Computed values

Calculations on MnCu8 [I4/mmm, no. 139] with r2SCAN (remark: not the ground state) yield a cell volume per atom of 11.8 Å3/atom. With PET-MAD-S 1.6 (machine-learned potential), we obtain for AgC2N3 [Pnma] (-3% uniaxial strain along [001]) a cell volume per atom of 14.4 Å3/atom. As measured, unstrained AgC2N3 (Pnma) has a volume of 14.53 Å³/atom (diffraction). Calculations on In3AlAs4 [Pm, no. 6] with revPBE0 yield a calculated VBM–CBM gap of 1.51 eV. With HSE06+D3(BJ), we obtain for ZrPb2S5Se [P3m1, no. 156] (in the unit cell of ZrSn2S5Se) a lowest optical phonon frequency at Γ (imaginary shown as negative) of 22.74 cm^-1. With rVV10, we obtain for V2TiWS8 [Pmm2, no. 25] a cell volume per atom of 18.5 Å3/atom. Calculations on TiGeO4 [Cmmm, no. 65] with PET-OMat-S (machine-learned potential) yield a direction-averaged lattice contribution to the thermal conductivity at room temperature of 13.30 W/mK and an isotropic average of the lattice thermal conductivity tensor at room temperature in the absence of isotopic disorder of 13.47 W/mK. With PBEsol, we obtain for zirconium germanate (ZrGeO4) [Cmmm, no. 65] ((001) plane strained biaxially by +0.75%) a cell volume per atom of 11.2 Å3/atom. In experiments on unstrained ZrGeO4 (I41/a), the volume is 10.41 Å³/atom (diffraction). With PBEsol, we obtain for CoIr5 [P4/mmm, no. 123] a cell volume per atom of 13.5 Å3/atom. With r2SCAN+D3(BJ), we obtain for ZrPt2SSe5 [P3m1] (remark: without LO-TO splitting) an ω_max(Γ) of 317 cm^-1. With HSE06, we obtain for Sr3GeO4 [Amm2, no. 38] a lowest optical phonon frequency at Γ (imaginary shown as negative) of -302.3 cm^-1. With HSE06+BSE, we obtain for Cs2LiAlCl6 [Fm-3m, no. 225] (+2.25% (111) biaxial strain, out-of-plane dimension fixed) an Eb (lowest direct exciton) of 0.897 eV and a refractive index n at 589 nm with electron-hole interaction of 1.850. Calculations on K5H4Cl [Immm] with HSE06 (remark: doubtful) yield an orientationally averaged effective hole mass (harmonic average) of 2.424 m0. Calculations on NaAlSe2O8 [C2/m, no. 12] with HSE06 yield a calculated VBM–CBM gap of 5.31 eV. Calculations on platinum monosulfide (PtS) [P4_2/m, no. 84] ((001) plane strained biaxially by +1.5%) with r2SCAN yield a strain energy of 6.030 meV per atom and an average in-plane normal stress (+ tensile, − compressive) of 3.683 GPa. With HSE06, we obtain for Co2FeAl [Fm-3m] (-3% biaxial strain in the (001) plane, other dimensions held) (remark: without LO-TO splitting) an ω_max(Γ) of 386 cm^-1. Calculations on As2Sb2S3 [R-3m, no. 166] with rVV10 yield a cell volume per atom of 24.3 Å3/atom.